Within PBE, Sn3PtS8 (R-3m, #166) is found to have a volume per atom of 23.7 Å³ per atom.
Within PBE, technetium dioxide (Fm-3m, #225) is found to have a volume per atom of 9.7 Å³ per atom.
Within PBEsol, germanium dioxide (C2221, #20) (ε_biax = -1% in the (001) plane) is found to have a volume per atom of 16.1 Å³ per atom. Experiment gives unstrained GeO2 (P42/mnm) a volume of 9.20 Å³/atom (diffraction).
Within PET-OMat-S (machine-learned potential), RhCu (P-6m2, #187) is found to have a volume per atom of 13.2 Å³ per atom.
SrCaSbI (Pmmm) was studied in PET-OMAD-S (machine-learned potential), where its volume per atom equals 34.5 Å³ per atom.
ordered TiGa0.75Al0.25 (Pmmm, #47) was studied in PBEsol, where its volume per atom equals 15.2 Å³ per atom.
ordered PdNi3Ge3.5Si0.5 (Pm, #6) (ε_biax = -0.5% in the (001) plane) was studied in r²SCAN, where its volume per atom equals 13.8 Å³ per atom.
Within LDA, TiMo3 (Cmmm, #65) is found to have a volume per atom of 15.0 Å³ per atom.
Within GFN1-xTB (tight binding), SiGe (R-3m) is found to have a volume per atom of 23.2 Å³ per atom.
KFeSe2 (C2/c, #15) (ε_biax = +2% in the (001) plane) was studied in SevenNet-l3i5 (machine-learned potential), where its volume per atom equals 28.6 Å³ per atom.
CuPt-ordered In0.5Ga0.5P (R3m, #160) was studied in PBE, where its volume per atom equals 23.6 Å³ per atom.
Within PBEsol, MnFePtNi5 (Immm, #71) ([001] axis strained uniaxially by +2%) is found to have a volume per atom of 11.5 Å³ per atom.
TaSbO5 (Pm, #6) was studied in PET-OMat-S (machine-learned potential), where its volume per atom equals 14.1 Å³ per atom.
Within MACE-MPA-0 (machine-learned potential), ilmenite-type manganese metastannate (R-3, #148) is found to have a volume per atom of 12.6 Å³ per atom. When it is measured, the volume is 12.02 Å³/atom (diffraction).
BiTe3 (R3m, #160) was studied in PET-OMat-S (machine-learned potential), where its volume per atom equals 33.2 Å³ per atom.
ScMnWO6 (C2/c, #15) was studied in PBE+U, where its volume per atom equals 11.8 Å³ per atom.